monoclinic Ni₆PdFe₃ in P2₁/m, #11 | PBEsol | average DOS within approximately ±0.4 eV of the Fermi level: 0.940 states/eV per atom | spin polarisation in the vicinity of the Fermi level: -53.24 % | Voigt–Reuss–Hill shear modulus: 83.77 GPa | E_VRH: 222.3 GPa | maximum site-projected spin moment: 2.745 μ_B | Poisson's ratio νH in the Hill approximation: 0.327
HfRu3C in Pm-3m, neutral Hf-on-Ru antisite, 40-atom cell | TM | average DOS within approximately ±0.4 eV of the Fermi level: 0.374 states/eV per atom
tetragonal Al₂CuHf in P4/mmm, #123, neutral Cu(Hf) center, 32-atom cell, from the pure elements | PBEsol | E_form: 1.98 eV
(0001)-oriented rhombohedral Ir surface in R3̄m, #166, 13.3 Å film | r2SCAN | average DOS within approximately ±0.2 eV of the Fermi level: 1.147 states/eV per atom
(100)-oriented tetragonal GaNiPdMn surface in I4̄m2, #119, 5.7 Å film | r2SCAN | average DOS within approximately ±0.2 eV of the Fermi level: 0.556 states/eV per atom | spin polarisation in the vicinity of the Fermi level: -21.04 % | maximum site-projected spin moment: 4.356 μ_B
(101̄0)-oriented hexagonal Al₅PdY₃ surface in P6̄2m, #189, 12.1 Å film | HSE06 (remark: doubtful: it includes the strain energy of another functional's geometry) | surface energy σ: 1.54 J/m²
rhombohedral WLi₃O₃F₃ in R3, #146 | LDA | atomic volume: 9.8 Å³/atom
In2Ga2P3As in Cm | HISS | theoretical smallest direct gap: 1.603 eV
(010)-oriented monoclinic BiSO₃F surface in P2₁/m, #11, 10.6 Å film | HSE06 | conduction band minimum below the vacuum level: 2.98 eV
monoclinic Zn₃CdS₃Te in Cm, #8, neutral Teᵢ center, 32-atom cell, from the pure elements | MS0 (remark: doubtful: it includes the strain energy of another functional's geometry) | E_form: 2.24 eV
TiS in P63/mmc, (11-20) surface, 8.0 Å film | PBEsol | workfunction: 3.73 eV
rhombohedral Cu₆Ag in R3̄, #148, Zn(Ag) center, 1 in 4 | HSE06 | substitution energy E_sub: -0.63 eV
orthorhombic Pt₃Mn₂Ti in Cmmm, #65 | PBEsol (remark: not the ground state) | lattice constant a: 3.928 Å | unit-cell parameter b: 11.79 Å | c: 7.425 Å | density: 14.35 g/cc | average nearest-neighbor distance: 2.668 Å | closest atom–atom distance: 2.640 Å
Ga7Te10 in R32, In substituting for Ga (site 1 of 3), 1 in 14 | DD-r²SCANH | theoretical maximum gap around the Fermi energy: 1.706 eV | theoretical HOMO-LUMO energy gap ΔEHL: 1.706 eV
SrFeO2Cl in C2/m, neutral Fe vacancy, 30-atom cell, from the pure elements | HSE06 (remark: not the ground state; doubtful: it includes the strain energy of another functional's geometry) | E_form: 6.73 eV
pyrite-type FeF₂, Al(Fe) center, 1 in 16 | r2SCAN | lattice constant a: 5.095 Å | average of the 6 shortest interatomic distances from the doping site: 1.831 Å | atomic volume change ΔΩ/Ω0: 0.171 %
orthorhombic Ag₂Ca in Imma, #74, Y(Ca) center, 1 in 8 | LDA | average DOS within approximately ±0.4 eV of the Fermi level: 0.458 states/eV per atom
orthorhombic Ga₇BAs₄Sb₄ in Amm2, #38 | r²SCAN+rVV10 | theoretical maximum gap around the Fermi energy: 0.344 eV | theoretical HOMO-LUMO energy gap ΔEHL: 0.344 eV
trigonal SnCs₂Cl₆ in P3̄m1, #164, neutral Snᵢ center, 27-atom cell, from the pure elements | PBEsol | E_form: -0.04 eV
(110)-oriented monoclinic Sn₅Te₆ surface in C2/m, #12, 6.2 Å film | v2-sregTM | workfunction: 4.61 eV
cubic IrPbNaH₆ in F4̄3m, #216, Ni(Ir) center, 1 in 4 | r2SCAN (remark: doubtful: the moment doesn't fit the electron count, so bands are partly filled on this k-mesh) | theoretical maximum gap around the Fermi energy: 1.509 eV | theoretical HOMO-LUMO energy gap ΔEHL: 0.000 eV
(110)-oriented monoclinic Nb₂BaO₆ surface in C2/m, #12, 10.8 Å film | LDA | theoretical smallest direct gap: 3.755 eV [observed: bulk Nb2BaO6 (C2221): band gap = 3.84 eV (powder, diffuse reflectance)]
PtTe2 in P-3m1, Ge substituting for Pt, 1 in 9 | PBEsol | substitution energy E_sub: 1.06 eV
rhombohedral Al₂InScN₄ in R3̄m, #166 | PBEsol | relative permittivity εr (electronic contribution, averaged over directions): 7.717 | direction-averaged n(0): 2.778
NbSnSe4 in C2/m | r2SCAN | theoretical band gap: 0.00 eV
triclinic V₃TiO₈ in P1, #1, Fe(V) center (site 1 of 3), 1 in 9 | HSE06 | average DOS within approximately ±0.4 eV of the Fermi level: 0.000 states/eV per atom | net spin magnetic moment per cell: 12 μ_B | maximum site-projected spin moment: 4.085 μ_B
Cu₅Rh, slab model of the (010) surface, about 7 Å thick, with Pt for the outermost Cu | r2SCAN | workfunction: 5.55 eV
(110)-oriented monoclinic In₄Eu surface in C2/m, #12, 8.8 Å film | HSE06 | workfunction: 3.64 eV
(110)-oriented cubic LaK₂O₆At surface in Fm3̄m, #225, 9.2 Å film | r2SCAN | conduction band minimum below the vacuum level: 5.22 eV
tetragonal Al₆Ga₂Sr in P4/mmm, #123, neutral Al(Ga) center, 36-atom cell, from the pure elements | PET-OMat-S (machine-learned potential) | E_form: 0.36 eV
tetragonal Ag₂Pt₃W in P4/mmm, #123 | EAM (force field) | atomic volume: 15.8 Å³/atom
tetragonal IrBa₂O₄ in I4/mmm, #139 | r²SCAN+D3(BJ)-ATM | average DOS within approximately ±0.4 eV of the Fermi level: 0.446 states/eV per atom